First-principles data

Task: estimate the HSE06 result for the calcium platinum gallium silicide CaPt2GaSi (#107).
Answer: theoretical energy band gap 0.00 eV

Task: estimate the MGGAC result for the beryllium oxide BeO (#136) (+2% biaxial strain in the (110) plane, other dimensions held).
Answer: theoretical energy band gap 8.08 eV
When unstrained BeO (wurtzite, P63mc) is measured, the band gap is 10.6 eV.

Q: What does HSE06 give for Na2Sc2SeTe3 (C2)?
A: The theoretical energy band gap is 2.80 eV.

Q: What does HSE06 give for YRhH6 (R-3m) (on the lattice of LaRhH6)?
A: The theoretical energy band gap is 2.21 eV.

Q: What does HSE06 give for CaLa2Mg intermetallic (#123) (on the lattice of CaLa2Zn)?
A: The theoretical energy band gap is 0.00 eV.

Task: estimate the HSE06 result for the scandium silver zirconium sulfide ScAgZrS4 (#74).
Answer: theoretical energy band gap 1.39 eV

Task: estimate the PBEsol result for MgHfNi2 intermetallic (#225).
Answer: theoretical energy band gap 0.00 eV

Q: What does LDA give for the titanium telluride TiTe3 (#63)?
A: The theoretical energy band gap is 0.00 eV.

Task: estimate the PBEsol result for In6Sb2Se3S (Amm2).
Answer: theoretical energy band gap 0.00 eV

Task: estimate the DD-PBE0 result for CaZn2PI3 (#6).
Answer: theoretical energy band gap 3.80 eV

Task: estimate the PBEsol+D3(BJ) result for PbMg4Se5 (Imm2) (on the lattice of PbCd4Se5).
Answer: theoretical energy band gap 1.71 eV

Q: What does r²SCAN give for Hf2SnN MAX phase?
A: The theoretical energy band gap is 0.00 eV.

Q: What does HSE06 give for Pd5Sn7 (I4mm) (-4.5% uniaxial strain along [100], other dimensions held)?
A: The theoretical energy band gap is 0.00 eV.

Q: What does r2SCAN+SOC give for In2Ga3P3As2 (R3m) (+1% biaxial strain in the (11-20) plane)?
A: The theoretical energy band gap is 0.35 eV.

Q: What does r²SCAN give for Ni3S2 (R32)?
A: The theoretical energy band gap is 0.00 eV.
When it is measured, the band gap is 0 eV (a metal, no gap).

Task: estimate the HSE06 result for Lu3GaC2F4 (#8).
Answer: theoretical energy band gap 2.07 eV